NbTaS4 (space group Pmmn, orthorhombic)
functional: r2SCAN+D4
calculated direct gap Eg^dir: 0.28 eV

V5Ca3O12 (space group Ia-3d, cubic)
functional: HSE06 hybrid DFT
calculated direct gap Eg^dir: 1.91 eV

normal spinel cobalt gallate
functional: r2SCANh
calculated direct gap Eg^dir: 3.17 eV
D_calc: 6.06 g/cm³
signed distance to the hull of all other phases (positive above): -45 meV atom⁻¹

BaGeTeO6 (space group P-6c2, hexagonal)
functional: HSE06 hybrid DFT
calculated direct gap Eg^dir: 5.26 eV
calculated Eg (with SOC): 4.95 eV

zinc sulfate (space group I-4, tetragonal)
functional: HSE06 hybrid DFT
calculated direct gap Eg^dir: 7.34 eV

cadmium germanium phosphide chalcopyrite
functional: HSE06 hybrid DFT
calculated direct gap Eg^dir: 1.75 eV
observed: band gap = 1.72 eV (chalcopyrite, 300 K, direct, undoped)

double perovskite calcium orthotellurate
functional: HSE06 hybrid DFT
calculated direct gap Eg^dir: 5.83 eV
calculated Eg (with SOC): 5.53 eV

Rb2NiAs2 (space group Cmcm)
functional: HSE06 hybrid DFT
calculated direct gap Eg^dir: 1.59 eV
calculated Eg (with SOC): 1.55 eV

RbC4O4N3H2 (space group P-1, triclinic)
functional: HSE06 hybrid DFT
calculated direct gap Eg^dir: 2.94 eV

NbInO3 (space group R-3, rhombohedral)
functional: HSE06 hybrid DFT
calculated direct gap Eg^dir: 2.75 eV
calculated Eg (with SOC): 2.23 eV
D_calc: 4.46 g/cm³
signed distance to the hull of all other phases (positive above): 53 meV atom⁻¹

ilmenite-type MnZnO3
functional: r2SCAN+U+rVV10
calculated direct gap Eg^dir: 2.15 eV

B-tantalum pentoxide
functional: HSE06 hybrid DFT
calculated direct gap Eg^dir: 4.94 eV
calculated Eg (with SOC): 4.70 eV
observed: Ta2O5 (Amm2): band gap = 4.0 eV (powder, diffuse reflectance); Ta2O5 (phase not stated): band gap = 4.0 eV (n-type)

TiLiKO3 (space group C2/c, monoclinic)
functional: r2SCAN meta-GGA
calculated direct gap Eg^dir: 4.01 eV

Be2Ge2AsP3 (space group C2, monoclinic)
functional: HSE06 hybrid DFT
calculated direct gap Eg^dir: 1.81 eV

α-iron orthosilicate
functional: HSE06 hybrid DFT
calculated direct gap Eg^dir: 3.21 eV
D_calc: 4.40 g/cm³
signed distance to the hull of all other phases (positive above): -30 meV atom⁻¹
observed: density = 4.34 g/cm³ (fayalite)

M-Ta3LiO8
functional: HSE06 hybrid DFT
calculated direct gap Eg^dir: 5.11 eV
calculated Eg (with SOC): 4.98 eV
D_calc: 8.16 g/cm³
signed distance to the hull of all other phases (positive above): -5 meV atom⁻¹